First-principles data

When AlIn2N3 [Cmc21] is calculated with PET-OMat-S (machine-learned potential), the average volume per atom is 14.0 Å^3/atom.
We ran PBE on wurtzite boron phosphide and found that its average volume per atom is 11.7 Å^3/atom. Experimentally, BP (F-43m) has a volume of 11.68 Å³/atom (diffraction).
We ran PBEsol on BeCd5S3Se3 [P3m1] and found that its computed band gap is 0.59 eV.
We ran PBEsol on Li2NiS4Ti [P2/m] (under uniaxial strain of +2% in the [001] direction) and found that its net magnetic moment μ is 0.04 μB per atom.
When Ga2O6SrZr [R32] is calculated with PBE (remark: doubtful: it includes the strain energy of another functional's geometry), the formation energy per atom is -2.49 eV per atom.
When a sheet of MoS2 (+1% uniaxial strain along a shortest lattice vector) is calculated with RPBE, the average electron effective mass is 0.45 m₀.
When BIn2OZr4 [P-3m1] is calculated with PET-OMat-S (machine-learned potential), the elastic constant C44 is 51.28 GPa.
We ran PET-OMat-S (machine-learned potential) on Se4TiZr [I-4m2] ((001) biaxial strain, ε = +4.5%) and found that its average volume per atom is 26.8 Å^3/atom. In experiments on unstrained Se4TiZr (P2/m), the volume is 23.13 Å³/atom (diffraction).
When KCr3F10 [Fdd2] is calculated with r²SCAN, the net magnetic moment μ is 0.21 μB per atom.
When 6H-SiC [P63mc] is calculated with r2SCAN+D4, the average electron effective mass is 0.48 m₀. Experimentally, it has an electron mass of 0.61 m_e (6H).
We ran PBEsol on BaO6SrTa2 [P4/mmm] (under uniaxial strain of +1.6% in the [100] direction) and found that its energy difference ΔE with respect to the unstrained lattice is 2.826 meV atom⁻¹ and its tension-positive uniaxial stress is 4.541 GPa.
We ran PBEsol on Sr4Sb2O [I4/mmm] (on the lattice of Ca4Sb2O) and found that its direction-averaged hole mass m_h (harmonic mean) is 0.233 m₀.
When AsGaIn3P3 [R3m] is calculated with PBE, the average volume per atom is 26.0 Å^3/atom.
We ran vdW-DF-cx on GaN2Sc [R-3m] (remark: doubtful: it includes the strain energy of another functional's geometry) and found that its energy per atom referenced to the P4/mmm atomic arrangement is -53.28 meV atom⁻¹.
When NaRbS [P4/nmm] is calculated with PBEsol+D3(BJ), the direction-averaged hole mass m_h (harmonic mean) is 1.216 m₀.
We ran PET-OMat-S (machine-learned potential) on C2Zr3 [P63/mmc] (P = 8 GPa) and found that its average volume per atom is 15.2 Å^3/atom.
When BaAuInAs2 [P3m1] (+1.5% uniaxial strain along [0001]) is calculated with PBEsol, the average lateral strain is -0.245 %.
We ran r2SCAN+rVV10 on cubic perovskite MoO3Pb [Pm-3m] (P = 6 GPa) and found that its average DOS within approximately ±0.2 eV of the Fermi level is 0.383 states/eV per atom.
When O9Pb3Sn2Ti [Pm] is calculated with PW91 (remark: doubtful: it includes the strain energy of another functional's geometry), the formation energy per atom is -1.70 eV per atom.
When γ-triphosphorus pentanitride ((001) biaxial strain, ε = -2.4%) is calculated with LDA (remark: doubtful), the direction-averaged hole mass m_h (harmonic mean) is 0.977 m₀.
When Ta5Nb5Si6 [I-4] (+2.4% biaxial strain in the (001) plane) is calculated with MACE-MPA-0 (machine-learned potential), the energy difference ΔE with respect to the unstrained lattice is 22.39 meV atom⁻¹ and the mean in-plane stress (negative in compression) is 8.942 GPa.
When MoS3SeW [P3m1] ((0001) biaxial strain, ε = -2.25%) is calculated with PBE+D3(BJ), the energy difference ΔE with respect to the unstrained lattice is 16.99 meV atom⁻¹ and the mean in-plane stress (negative in compression) is -6.780 GPa.
We ran PET-MAD-S 1.6 (machine-learned potential) on AsIn2Sb [P-4m2] and found that its formation energy per atom is -0.28 eV per atom.
When B2 cobalt aluminide [Pm-3m] (P = 20 GPa) is calculated with LDA (remark: without LO-TO splitting), the highest phonon wavenumber at q = 0 (without LO–TO splitting) is 398 1/cm.